Computed values

When cubic AlCoTi in F4̄3m, No. 216 is calculated with PBEsol, the electronic DOS in a window of about ±0.2 eV centered on the Fermi energy is 1.177 states/eV per atom and the Fermi velocity averaged over the Fermi surface is 3.143 10⁵ m/s.
When an isolated sheet of ReS₂Se₂W is calculated with WC, the electronic DOS in a window of about ±0.2 eV centered on the Fermi energy is 0.484 states/eV per atom.
When Pb2CoSe2Te in P3m1 is calculated with vdW-DF-cx, the formation energy per atom is -0.21 eV per atom.
When ErNiAs in P63/mmc is calculated with PBE, the lattice parameter along the a axis is 4.045 Å and the c-axis length is 15.12 Å.
We ran revTPSS on rhombohedral Ni₃O₂ in R3̄m, No. 166 and found that its electronic DOS in a window of about ±0.2 eV centered on the Fermi energy is 0.931 states/eV per atom.
We ran r²SCAN on rhombohedral Ge₅N₈Zr in R3̄m, No. 166 and found that its ρ is 6.297 g/cc, its mean nearest-neighbor separation is 1.946 Å, its lattice parameter along the a axis is 5.954 Å, its c-axis length is 14.60 Å and its avg. NN distance at the Zr site (6 neighbors) is 2.136 Å.
When cubic O₆Os₂Rb in Fd3̄m, No. 227 is calculated with PBE, the V/N is 14.7 A^3/atom. Measurements on it find a volume of 14.37 Å³/atom (300 K, diffraction).
We ran rev-vdW-DF2 on trigonal Mo₄S₅SeTe₂ in P3m1, No. 156 and found that its formation energy per atom is -0.75 eV per atom.
When monoclinic Ga₃In₅Se₅Te₃ in Cm, No. 8 (-1% axial strain in the [010] direction) is calculated with PBE+D3(BJ), the V/N is 29.5 A^3/atom.
When tetragonal O₆RuSr₂Zr in I4/m, No. 87 (+3.6% axial strain in the [100] direction) is calculated with WC, the theoretical band gap is 0.00 eV.
We ran PET-OMat-S (machine-learned potential) on hexagonal Co₃MnNb₂ in P6₃/mmc, No. 194 and found that its softest optical mode frequency at q = 0 (negative if unstable) is 83.41 1/cm.
We ran r²SCAN on Li4Ru3NiO8 in R-3m and found that its electronic DOS in a window of about ±0.4 eV centered on the Fermi energy is 0.303 states/eV per atom, its spin polarization ratio near the Fermi energy is -95.18 % and its maximum local spin moment is 1.681 μ_B.
When hexagonal HgS₃Zn₂ in P6₃mc, No. 186 is calculated with Stillinger-Weber (force field), the softest optical mode frequency at q = 0 (negative if unstable) is 29.16 1/cm.
We ran PBE+U on trigonal LiO₈V₃Y in P3m1, No. 156 and found that its V/N is 11.5 A^3/atom.
We ran r2SCAN+rVV10 on hexagonal N₃NbTa₂ in P6̄, No. 174 ((101̄0)-plane biaxial strain: +0.5%) and found that its theoretical band gap is 0.00 eV.
We ran PBE on Pt2PdTiSi4 in Pm and found that its ρ is 8.849 g/cc, its mean nearest-neighbor separation is 2.471 Å, its lattice parameter along the a axis is 5.594 Å, its lattice parameter b is 3.525 Å, its c-axis length is 6.250 Å and its interaxial angle β in the conventional cell is 90.25 °.
When CdZnSeTe in R3m (+1.5% uniaxial strain along [1-100], other dimensions held) is calculated with PET-MAD-S 1.6 (machine-learned potential), the softest optical mode frequency at q = 0 (negative if unstable) is 39.40 1/cm.
When rhombohedral GeSi₁₃ in R3, No. 146 is calculated with GFN1-xTB (tight binding), the softest optical mode frequency at q = 0 (negative if unstable) is 112.8 1/cm.
We ran SevenNet-l3i5 (machine-learned potential) on monoclinic BiGaO₃ in C2/m, No. 12 (remark: without LO-TO splitting) and found that its highest optical phonon frequency at Γ is 579 1/cm.
When orthorhombic O₁₆Pb₃Sn₉ in C222, No. 21 is calculated with PBEsol (remark: doubtful: the gap is so narrow that the bands may be inverted), the effective mass of electrons is 0.25 m₀.
When Bi6TeSe5 in P3m1 is calculated with r2SCAN+D3(BJ) (remark: doubtful: it includes the strain energy of another functional's geometry), the formation energy per atom is -0.33 eV per atom.
When orthorhombic O₈TiVW₂ in Pmmm, No. 47 (+3.6% shear deformation between [010] and [001]) is calculated with PET-OMat-S (machine-learned potential) (remark: doubtful: it relaxed to a cell whose proportions differ from the given one's by over 8%), the E(ε) − E(0) is 1.984 meV atom⁻¹ and the shear stress component is 1.524 GPa.
We ran PBE on hexagonal AlC₄SiW₆ in P6̄m2, No. 187 (-2% axial strain in the [11̄00] direction) and found that its electronic DOS in a window of about ±0.4 eV centered on the Fermi energy is 0.620 states/eV per atom.
We ran r²SCAN on orthorhombic F₆FeGaRb in Imma, No. 74 and found that its total magnetic moment per atom is 0.00 μ_B/atom.
When Zn2SeO in P3m1 is calculated with PBE, the formation energy per atom is -0.86 eV per atom.
We ran PBEsol on TaNbP2 in Imm2 (+1% biaxial strain in the (100) plane) and found that its lattice parameter along the a axis is 3.279 Å, its lattice parameter b is 3.354 Å, its c-axis length is 11.41 Å, its ρ is 8.888 g/cc, its mean nearest-neighbor separation is 2.525 Å and its smallest first-neighbour distance of phosphorus is 2.520 Å.
When rhombohedral AgFe in R3̄m, No. 166 is calculated with PBE, the total magnetic moment per atom is 1.42 μ_B/atom.
When trigonal In₃N₄Sc in P3m1, No. 156 is calculated with GW (G0W0 from PBE), the theoretical band gap is 1.00 eV.
When an isolated sheet of GeSnTe₄ is calculated with LDA, the work function is 5.32 eV.
We ran rSCAN on Ta3Mn3Al2 in R3m and found that its electronic DOS in a window of about ±0.2 eV centered on the Fermi energy is 0.591 states/eV per atom, its spin polarization ratio near the Fermi energy is 28.34 % and its maximum local spin moment is 2.909 μ_B.
When monoclinic LuO₇ScSi₂ in C2, No. 5 ((100)-plane biaxial strain: +2.4%) is calculated with PBE (remark: doubtful), the directional harmonic mean hole mass ⟨1/m_h*⟩⁻¹ is 3.056 m₀.
We ran PBEsol on orthorhombic AgCuO₄ in Amm2, No. 38 (7.5 GPa) and found that its V/N is 9.6 A^3/atom.